DFT results

1. Ba [#229]: r2SCAN meta-GGA enthalpy of formation 0.0 eV per atom
2. Ni9 O10 [#2]: r2SCAN meta-GGA elongation of the equilibrium morphology 1.02, flatness of the Wulff polyhedron 1.09, percentage of total facet area from the dominant form in the equilibrium morphology 35 %, average surface energy γ_avg of the Wulff particle 1.09 J m⁻², ΔE_f (5 nm particle) -1.034 eV per atom, sphericity of the equilibrium crystal shape 0.82
3. hexagonal perovskite Ba5Ta4O15: DFT-LDA atomic volume 14 Å³/atom; vs lab value: volume 14.23 Å³/atom (diffraction)
4. Ge1 In1 Se3 [#162]: HSE06 hybrid DFT computed E_gap 1.2 eV
5. Ni3Pd [I4/mmm]: r2SCAN meta-GGA shear modulus G 82 GPa, Young's modulus E 216 GPa
6. CeCu4Al [Cmmm]: DFT (PBEsol) B_0 116 GPa
7. Bi3 Sr5(0001) slab [#193]: r2SCAN meta-GGA γ_surf 0.5 J m⁻²
8. defect chalcopyrite HgGa2S4 [#82]: r2SCAN+rVV10 enthalpy of formation -0.7 eV per atom
9. Ga1 P1 Pd5(111) slab [#123]: r2SCAN meta-GGA γ_surf 1.5 J m⁻²
10. Li2 O13 V6 [#12]: r2SCAN meta-GGA enthalpy of formation -2.6 eV per atom
11. α-MnMoO4: r2SCAN+U surface oxygen vacancy formation energy 4.50 eV
12. Co3 Si5 Y2(010) slab [#15]: r2SCAN meta-GGA γ_surf 1.5 J m⁻²
13. Al2 Ge1 Mg1 N4 [#121], Ni_i: the study of a defect (r2SCAN, against HSE06's band edges) defect formation energy at mid-gap under the most favorable growth conditions 4.77 eV, energy to form the interstitial from its elemental reservoir at a mid-gap Fermi level 4.27 eV
14. Mg2 Pd2 Si1 [#71]: r2SCAN meta-GGA computed E_gap 0.0 eV
15. ordered Sb2Se2.25S0.75 [#2], Li_i: the study of a defect (r2SCAN+rVV10, against HSE06's band edges) defect formation energy at mid-gap under the most favorable growth conditions 0.41 eV, energy to form the interstitial from its elemental reservoir at a mid-gap Fermi level -1.70 eV
16. O3 Se1 Sr1 [#11]: r2SCAN+U, at the ground state's structure estimated energy of the trivalent cerium 5d state below the bottom of the conduction band 0.42 eV